DFT results

Sn$_3$PtS$_6$Te$_2$ (Cm), Ga$_{\mathrm{Sn}}$ center (next to 4 S and 2 Te), site fraction 1/12 by HSE06 → computed width of the largest electronic gap close to E$_F$ 0.342 eV, computed E$_{gap}$ (HOMO-LUMO) 0.000 eV
YIr$_2$B$_2$ (Fddd) by PBEsol → mean atomic volume 14 Å³ per atom [measured: volume = 14.40 Å³/atom (diffraction)]
SrAg5In (I-4m2), (100) surface, 7.2 Å film by BEEF-vdW (remark: doubtful: it includes the strain energy of another functional's geometry) → surface energy σ 0.7 J m-2
InGa$_4$P$_4$As (R3m), (11-20) surface plane, 5.9-Å-thick slab by r2SCAN → E$_{vac}$ − E$_{VBM}$ 5.5 eV
Y2Nb2C3 (C2/m) by MACE-MPA-0 (machine-learned potential) (remark: without LO-TO splitting) → highest optical phonon frequency at Γ 570 cm^-1
Cr$_2$Se$_3$ (P-31c), Ti$_{\mathrm{Cr}}$ center (site 2 of 3), site fraction 1/16 by PET-OMat-S (machine-learned potential) → substitutional energy -1.7 eV
Mo$_4$Rh$_8$CoNi$_3$ (Cm) by HSE06 → computed band gap 0.0 eV
HfTiCu (P4/nmm) by r2SCAN → density of electronic states g(E) within roughly 0.2 eV on either side of the Fermi level 0.499 states/eV per atom
Rb$_2$CoF$_4$ (I4/mmm), (001) surface plane, 6.8-Å-thick slab by BLYP (remark: doubtful: it includes the strain energy of another functional's geometry) → surface energy σ 0.1 J m-2
In5Al3N8 (Pm), neutral In vacancy (site 1 of 4), 32-atom cell by PBEsol → net spin magnetisation per cell 3 μB, largest local spin magnetic moment μ$_{spin}$ 0.515 μB
SnGeSe$_2$ (P3m1), neutral V$_{\mathrm{Ge}}$ center (site 2 of 3), 36-atom supercell, referenced to the pure elements by r2SCAN (remark: doubtful) → E$_{form}$ 0.1 eV
VNb2TaO8 (P2/m), Sc substituting for Nb, 1 in 4 by r2SCAN → density of electronic states g(E) within roughly 0.4 eV on either side of the Fermi level 0.240 states/eV per atom, spin polarisation in the vicinity of the Fermi level 66.77 %, net spin magnetisation per cell 5.993 μB, largest local spin magnetic moment μ$_{spin}$ 1.817 μB
PdPtCu$_5$ (Cm) by LDA → density of electronic states g(E) within roughly 0.4 eV on either side of the Fermi level 0.357 states/eV per atom
Cd$_8$Se$_5$Te$_3$ (Pm), neutral V$_{\mathrm{Cd}}$ center (site 4 of 8), periodic cell with 32 atoms by HSE06 (remark: doubtful: the run may have ended in a false, metastable or unconverged electronic or spin state) → computed width of the largest electronic gap close to E$_F$ 1.169 eV, computed E$_{gap}$ (HOMO-LUMO) 0.000 eV
Ca$_3$VN$_3$ (Cmcm), (001) surface plane, 7.5-Å-thick slab by LDA (remark: doubtful: it includes the strain energy of another functional's geometry) → surface energy σ 1.2 J m-2
ScSb$_5$Se$_3$Te$_6$ (Cm), two-dimensional crystal, 1L nanosheet by LDA (remark: doubtful: it includes the strain energy of another functional's geometry) → heat of formation -0.3 eV atom⁻¹
NaTl2AlF6 (Fm-3m), Hg substituting for Tl, 1 in 8 by PBEsol → net spin magnetisation per cell 1 μB, largest local spin magnetic moment μ$_{spin}$ 0.522 μB
C14 Laves phase ScTc$_2$, Mg$_{\mathrm{Sc}}$ center, site fraction 1/12 by PBEsol → substitutional energy 1.1 eV
AsSeCl (P63mc), sheet, 2 layers by LDA (remark: doubtful) → E$_{vac}$ − E$_{VBM}$ 6.8 eV
Cs$_2$SrZn$_2$S$_4$ (C2/m), (110) surface plane, 11.8-Å-thick slab by HISS (remark: doubtful: it includes the strain energy of another functional's geometry) → surface energy σ 0.4 J m-2
SrGe$_2$Sb$_2$ (C2/m) by SevenNet-0 (machine-learned potential) → bulk modulus 27 GPa
AgAl$_6$ (R-3m), Cd$_{\mathrm{Ag}}$ center, site fraction 1/4 by LDA → density of electronic states g(E) within roughly 0.4 eV on either side of the Fermi level 0.351 states/eV per atom
K3BiAs6Se12 (P-3), neutral Se vacancy (4-fold site), 44-atom cell by HSE06 → computed width of the largest electronic gap close to E$_F$ 1.796 eV, computed E$_{gap}$ (HOMO-LUMO) 1.796 eV
RbK3Cu2As2 (#6), neutral V_{Rb}, 32-atom cell by HSE06 → computed width of the largest electronic gap close to E$_F$ 1.337 eV, computed E$_{gap}$ (HOMO-LUMO) 0.000 eV, largest local spin magnetic moment μ$_{spin}$ 0.190 μB
SrFe$_2$PAs (I4mm), neutral V$_{\mathrm{Fe}}$ center, periodic cell with 25 atoms by HISS → density of electronic states g(E) within roughly 0.4 eV on either side of the Fermi level 0.253 states/eV per atom
ilmenite NiTiO3 (R-3), V substituting for Ni, 1 in 8 by HSE06 → computed width of the largest electronic gap close to E$_F$ 2.269 eV, computed E$_{gap}$ (HOMO-LUMO) 1.297 eV, net spin magnetisation per cell 17 μB, largest local spin magnetic moment μ$_{spin}$ 2.465 μB
SrRuPF (P4/nmm), (100) surface, 4.0 Å film by r2SCAN → CBM depth below vacuum 3.8 eV
OsO$_2$Cl$_2$ (I4/mmm), two-dimensional crystal, 3 monolayers by rVV10 (remark: doubtful) → energy of cleavage 0.4 J m-2
Ti$_2$Cr$_2$C$_3$N (R-3m) by SevenNet-l3i5 (machine-learned potential) → mean atomic volume 9 Å³ per atom
Mn4FeGe3 (P-31m) by MS1 → density of electronic states g(E) within roughly 0.4 eV on either side of the Fermi level 0.430 states/eV per atom, spin polarisation in the vicinity of the Fermi level -19.81 %, largest local spin magnetic moment μ$_{spin}$ 3.483 μB
KAuCl2 (C2/m), (100) surface, 12.2 Å film by r2SCAN → mean nearest-neighbour (NN) spacing 2.477 Å, film thickness t from the outermost nuclear positions 9.758 Å, shortest nearest-neighbor distance 2.270 Å
Y$_6$AlSb$_2$ (P-62m), (10-10) surface plane, 14.1-Å-thick slab by HSEsol (remark: doubtful: it includes the strain energy of another functional's geometry) → surface energy σ 0.9 J m-2